Simulation summary

Within HSE06, Hf₄Zr₄Mo₃WIr₄ (P4̄3m, #215) (+3% biaxial strain in the (001) plane) is found to have a theoretical band gap of 0.00 eV.
Within HSE06, HfRuGe (Pnma, #62) (+1% biaxial strain in the (100) plane) is found to have a theoretical band gap of 0.00 eV.
Within r2SCAN, GdSH (P4/nmm, #129) (remark: doubtful: the gap is so narrow that the bands may be crossed or inverted) is found to have a theoretical band gap of 0.13 eV.
Within GLLB-SC, Al₂PAs (P4̄m2, #115) (on the lattice of Ga2PAs) is found to have a theoretical band gap of 2.52 eV.
C₂H₈FN₄O₄P (Cc, #9) (-0.8% uniaxial strain along [001]) was studied in r2SCAN+D3(BJ), where its theoretical band gap equals 5.58 eV.
Within r2SCAN, HfAu₈ (I4/mmm, #139) is found to have a theoretical band gap of 0.00 eV.
Pb₂ScTaO₆ (Pmm2, #25) (on the lattice of Pb2FeTaO6) was studied in r2SCAN, where its theoretical band gap equals 3.01 eV.
BF₂ (P2₁/c, #14) was studied in r2SCAN, where its theoretical band gap equals 5.55 eV.
Within PBEsol+D3, Ag₆GeSO₈ (I4₁/amd, #141) is found to have a theoretical band gap of 0.00 eV.
In₆S₄Se₂Te₃ (Cm, #8) was studied in HSE06+D3(BJ), where its theoretical band gap equals 0.46 eV.
Nb₂MoCo (P4/mmm, #123) was studied in PBEsol, where its theoretical band gap equals 0.00 eV.
BiAs₃Se₆ (P2₁/m, #11) was studied in HSE06, where its theoretical band gap equals 0.98 eV.
Ta2MoWPt2Al10 (Fmm2) (at 5 GPa) was studied in PBEsol, where its theoretical band gap equals 0.00 eV.
Within PBEsol, orthorhombic IrSi (+4.5% uniaxial strain along [010]) is found to have a theoretical band gap of 0.00 eV.
YPt₂Ge₂ (P4/nmm, #129) (at 3 GPa) was studied in HISS+SOC, where its theoretical band gap equals 0.00 eV.
Ta₆W₅Mo (Immm, #71) was studied in HISS, where its theoretical band gap equals 0.00 eV.
IrSn₄ (P3₁21, #152) was studied in PBEsol, where its theoretical band gap equals 0.00 eV. Experimentally, IrSn4 (I41/acd) has a band gap of 0 eV (a metal, no gap).
PtAg₃ (I4/mmm, #139) (on the lattice of PtZn3) was studied in BLYP, where its theoretical band gap equals 0.00 eV.
Pb₃S₂Te (P3̄m1, #164) (P3m1 order with 33% unlike pairs) was studied in HSE06, where its theoretical band gap equals 0.92 eV.
Lu₂Sc₆SbAs₇ (Imm2, #44) was studied in r2SCAN, where its theoretical band gap equals 0.00 eV.
Within HSE06, BaSrHgP₂ (Cmc2₁, #36) is found to have a theoretical band gap of 1.04 eV.
Within mBJ, CaTaNO₂ (Imma, #74) is found to have a theoretical band gap of 1.62 eV. In experiments on CaTaNO2 (orthorhombic perovskite, Pnma), the band gap is 2.47 eV (powder, UV-vis diffuse reflectance).
Within HSE06, BaSrSn₂F₁₂ (R3̄m, #166) is found to have a theoretical band gap of 7.35 eV.
ZnInGaSe₃Te (P1, #1) (-1.2% uniaxial strain along [100]) was studied in HSE06, where its theoretical band gap equals 1.95 eV.
Within r2SCAN, LiTaOsSn (F4̄3m, #216) is found to have a theoretical band gap of 0.84 eV.
CdTlSbS (R3m, #160) was studied in WC, where its theoretical band gap equals 0.00 eV.
LaLuAu₂O₆ (R32, #155) (on the lattice of LaLuCu2O6) was studied in HSE06, where its theoretical band gap equals 0.00 eV.
Within HSE12s, V₄ZnC₂As (P6̄m2, #187) is found to have a theoretical band gap of 0.00 eV.
Mn5Fe (Cm) (+1.6% biaxial strain in the (100) plane, other dimensions held) was studied in r2SCAN, where its theoretical band gap equals 0.00 eV.
C₂H₃P (Cmc2₁, #36) was studied in HSE06+D3, where its theoretical band gap equals 4.68 eV.
SrCd2F6 (C2/m) was studied in r2SCAN, where its theoretical band gap equals 4.37 eV.
Within HISS, V₃In (P4/mmm, #123) (on the lattice of Nb3In) is found to have a theoretical band gap of 0.00 eV. As measured, unstrained V3In (A15, Pm-3n) has a band gap of 0 eV (a metal, no gap).